Computed values

Compound, Symmetry, Case, Functional, Remark, Result, experiment
L12 Ni3Ge, -, -, DFT (LDA), -, second-order elastic constant C44 125.7 GPa; Poisson's ratio (Hill) 0.312; longitudinal wave velocity of the polycrystalline aggregate 6.280 km/s; isotropic aggregate VS 3.281 km/s; Debye temperature derived from elastic moduli 497.6 K, C44 = 103 GPa (single crystal)
rhombohedral ordered Zr0.25Ti0.75N, R-3m, "biaxial ε∥ = -1.6%, (0001) plane", DFT-PBE, -, electronic density of states near the Fermi level (within about 0.2 eV) 0.378 states/eV per atom, -
SnI2, R-3m, on the lattice of PbI2, PBE0, -, computed band gap 3.00 eV, unstrained SnI2 (C2/m): band gap = 2.4 eV
GeSSe, Cc, -1% uniaxial strain along [001], DFT-PBE, -, strain energy per atom 0.406 meV atom⁻¹; axial stress under uniaxial loading (tensile positive) -0.357 GPa, -
hexagonal Ta-Al compound TaAl, P-6m2, -, DFT-PBE, -, enthalpy of formation -0.19 eV/atom, TaAl (phase not stated): formation enthalpy = -19.2 kcal/mol (298 K)
tetragonal copper manganese oxide (CuMnO2), P4/mmm, -, DFT-PBE, -, volume per atom 10.5 A^3/atom, CuMnO2 (C2/m): volume = 11.38 Å³/atom (diffraction)
monoclinic copper manganese bismuth telluride (CuMn2BiTe4), Cm, -, DFT-PBE, -, a-axis length 15.10 Å; b-axis lattice constant 4.521 Å; c 7.816 Å; ρ_calc 5.627 g/cm³; average distance from each atom to its closest neighbor 2.710 Å; conventional-cell β 98.95 degrees, -
monoclinic ordered Hf0.6Zr0.4S2, C2/m, under uniaxial strain of +2% in the [010] direction, PET-OMat-S+D3(BJ) (machine-learned potential), -, strain energy per atom 3.235 meV atom⁻¹; axial stress under uniaxial loading (tensile positive) 2.418 GPa, -
Ba2BiTaO6, C2/m, +0.5% biaxial strain in the (001) plane, PET-OMAD-S (machine-learned potential), -, "strain energy per atom 0.425 meV atom⁻¹; average in-plane normal stress (+ tensile, − compressive) 0.883 GPa", -
SnSTe, -, "2D sheet, biaxially strained in plane by -0.5%", DFT (LDA), -, computed band gap 0.00 eV, -
monoclinic Co-Pd-Ni compound CoPd2Ni, Cm, -, DFT-PBEsol, -, mean distance between the palladium site and the 12 closest atoms 2.635 Å, -
monoclinic indium aluminum gallium antimonide (In3AlGaSb5), Cm, -, DFT-PBEsol, -, mean distance between the antimony site and the 4 closest atoms 2.757 Å, -
high quartz (SiO2), -, "biaxial ε∥ = +3%, (0001) plane", rigid-ion Morse (force field), without LO-TO splitting, highest Γ-point phonon frequency 1040 cm⁻¹, "unstrained SiO2 (rutile (stishovite), P42/mnm): highest zone-centre phonon = 967 cm⁻¹ (Raman scattering)"
RuFeAl2, P4/mmm, at 6 GPa, PW91, doubtful, magnetization M 0.20 μB per atom, -
rhombohedral Mn-Fe-Co-Ni compound MnFeCo3Ni3, R-3m, "biaxial ε∥ = +1.5%, (0001) plane", DFT-PBEsol, -, "electronic density of states near the Fermi level (within about 0.2 eV) 1.201 states/eV per atom; spin polarization near the Fermi level -17.58 %; maximum site-projected spin moment 2.746 Bohr magnetons; average in-plane normal stress (+ tensile, − compressive) 6.558 GPa", -
cubic Ge, Pm-3m, pressurized to 10 GPa, DFT-PBEsol, -, electronic density of states near the Fermi level (within about 0.2 eV) 0.418 states/eV per atom; mean carrier speed at the Fermi energy 14.95 10⁵ m/s; G_Hill 30.78 GPa; polycrystalline Young's modulus (Hill) 85.33 GPa; second-order elastic constant C11 264.3 GPa; second-order elastic constant C12 55.68 GPa, "Ge (Fd-3m): Young's modulus = 131.6 GPa (isotropic aggregate from single-crystal elastic constants); Ge (cubic, Fd-3m) at ambient pressure: shear modulus = 53.82 GPa (298 K)"
rhombohedral lithium cobalt iron germanide (LiCo3Fe3Ge4), R3m, -, PET-OMat-S (machine-learned potential), -, G_Hill 69.47 GPa; polycrystalline Young's modulus (Hill) 178.4 GPa; second-order elastic constant C11 252.3 GPa; second-order elastic constant C12 98.88 GPa; second-order elastic constant C13 68.05 GPa; second-order elastic constant C33 265.9 GPa, -
GeSb2Se2Te2, -, sheet, rVV10, -, a-axis length 4.176 Å; average distance from each atom to its closest neighbor 2.908 Å; separation of the outermost nuclei along the surface normal 11.02 Å; minimum distance from Se to its nearest neighbors 2.702 Å; maximum first-shell Se–neighbour separation r_max 2.863 Å, -
orthorhombic manganese nickel silver phosphide (Mn3Ni2AgP3), Amm2, -, RPBE, -, electronic density of states near the Fermi level (within about 0.2 eV) 0.638 states/eV per atom; spin polarization near the Fermi level -26.59 %; maximum site-projected spin moment 2.417 Bohr magnetons, -
rhombohedral GaAlPSb, R3m, "biaxial ε∥ = +2%, (0001) plane", DFT-r2SCAN, -, computed band gap 0.61 eV, -
alpha-SnO, P4/nmm, -, r²SCAN+rVV10, -, volume per atom 17.0 A^3/atom, volume = 17.48 Å³/atom (diffraction)
beta-BiI, C2/m, under uniaxial strain of +0.5% in the [100] direction, r²SCAN+D3(BJ), -, maximum first-shell I–neighbour separation r_max 3.124 Å, -
beta-K2CO3, C2/c, under uniaxial strain of +1.5% in the [010] direction, HSE06@PBE, -, computed Eg^dir 5.885 eV, -
monoclinic HfSSe, C2/m, pressurized to 6 GPa, rev-vdW-DF2, -, lowest ω_opt(Γ) (< 0 if imaginary) 60.30 cm⁻¹, -